First-principles data

We ran PBEsol on orthorhombic Hg5Pt3 in #65 and found that its cell volume per atom is 18.2 Å^3/atom. Experimentally, PtNb3 (Pm-3n) has a volume of 17.13 Å³/atom (diffraction). We ran r2SCAN+rVV10 on Cr3Si-type PtNb3 and found that its cell volume per atom is 17.1 Å^3/atom. When monoclinic HfTiNaTe4 in #8 is calculated with PBEsol, the cell volume per atom is 29.7 Å^3/atom. When hexagonal GaCuU in #194 is calculated with r2SCAN, the cell volume per atom is 17.7 Å^3/atom. When monoclinic Zn3CaO4 in #8 is calculated with SevenNet-0+D3(BJ) (machine-learned potential), the cell volume per atom is 13.3 Å^3/atom. When orthorhombic CoCdF5 in #71 (ferromagnetic (110) sheets with alternating magnetization) is calculated with PBEsol, the cell volume per atom is 14.2 Å^3/atom. We ran PET-OMat-S (machine-learned potential) on orthorhombic ordered Ta0.5Nb0.5MnCr in #44 and found that its cell volume per atom is 13.6 Å^3/atom. When rhombohedral Ge2SiC in #166 (0.5 GPa) is calculated with rev-vdW-DF2, the cell volume per atom is 18.1 Å^3/atom. When monoclinic ordered Y3Ag2Al0.5Ga0.5 in #12 ((010)-plane biaxial strain: +1.6%) is calculated with PET-MAD-S 1.6 (machine-learned potential), the cell volume per atom is 24.2 Å^3/atom. We ran LAK on trigonal AlIn2N3 in #156 and found that its cell volume per atom is 14.3 Å^3/atom. When ZrTi2N3 in I4/mmm (-2.25% uniaxial strain along [110]) is calculated with PET-OMAD-S (machine-learned potential), the cell volume per atom is 10.1 Å^3/atom. In experiments on Ni2Lu (Fd-3m), the volume is 14.81 Å³/atom (diffraction). We ran HSEsol on Ni2Lu Laves phase and found that its cell volume per atom is 14.0 Å^3/atom. We ran PBEsol on monoclinic TiScNa2Se4 in #10 and found that its cell volume per atom is 21.5 Å^3/atom. Experiment gives BiAuCa (F-43m) a volume of 26.80 Å³/atom (diffraction). When hexagonal BiAuCa in #194 is calculated with AM05, the cell volume per atom is 26.5 Å^3/atom. When tetragonal Pb5CoGd in #123 is calculated with HISS, the cell volume per atom is 27.3 Å^3/atom. When tetragonal Pb5Sr3O8 in #107 is calculated with r2SCAN, the cell volume per atom is 18.9 Å^3/atom. We ran PBEsol on MgHfTiO5 in Cmc21 (+2.4% biaxial strain in the (001) plane) and found that its cell volume per atom is 12.6 Å^3/atom. When Sc2PtCu2 in I4/mmm is calculated with MACE-MPA-0 (machine-learned potential), the cell volume per atom is 16.4 Å^3/atom. When hexagonal Ga2In3Na3N6 in #174 is calculated with r2SCAN, the cell volume per atom is 14.5 Å^3/atom. When In3GaAs3Sb in Amm2 is calculated with SOGGA11, the cell volume per atom is 28.9 Å^3/atom. Experimentally, WO2 (P21/c) has a volume of 11.09 Å³/atom (diffraction). When cubic tungsten dioxide in #225 is calculated with PBEsol, the cell volume per atom is 9.8 Å^3/atom. We ran r2SCAN+D3(BJ) on monoclinic BiBa2Sb3Se8 in #8 and found that its cell volume per atom is 30.9 Å^3/atom. We ran PBEsol on orthorhombic ordered SnS0.75Te0.25 in #65 and found that its cell volume per atom is 25.3 Å^3/atom. When rhombohedral Ba2SbBr in #166 is calculated with HSE06 (remark: doubtful: two programs disagree under PBEsol), the cell volume per atom is 42.9 Å^3/atom. We ran PBEsol on Cd2Pb3SnS6 in P3m1 and found that its cell volume per atom is 23.3 Å^3/atom. We ran PBEsol on Ti2Cu2WRu3 in P4mm and found that its cell volume per atom is 13.7 Å^3/atom. We ran SevenNet-0 (machine-learned potential) on orthorhombic PtNi5Fe in #44 and found that its cell volume per atom is 11.7 Å^3/atom. In the lab, unstrained BeO (P63mc) shows a volume of 6.90 Å³/atom (diffraction). When wurtzite BeO in P63mc (-2.4% uniaxial strain along [1-100]) is calculated with HSE06, the cell volume per atom is 6.7 Å^3/atom. We ran PBEsol on tetragonal SnY2ZnN4 in #121 and found that its cell volume per atom is 15.5 Å^3/atom. When tetragonal Al4Ag2PtIr in #99 is calculated with MACE-MPA-0 (machine-learned potential), the cell volume per atom is 15.3 Å^3/atom. We ran PBEsol on orthorhombic Ir5W in #38 ((100)-plane biaxial strain: -2.4%) and found that its cell volume per atom is 13.8 Å^3/atom. When tetragonal Pt3ReY2Si4 in #115 ((001)-plane biaxial strain: +3%) is calculated with r2SCAN+SOC, the cell volume per atom is 17.6 Å^3/atom.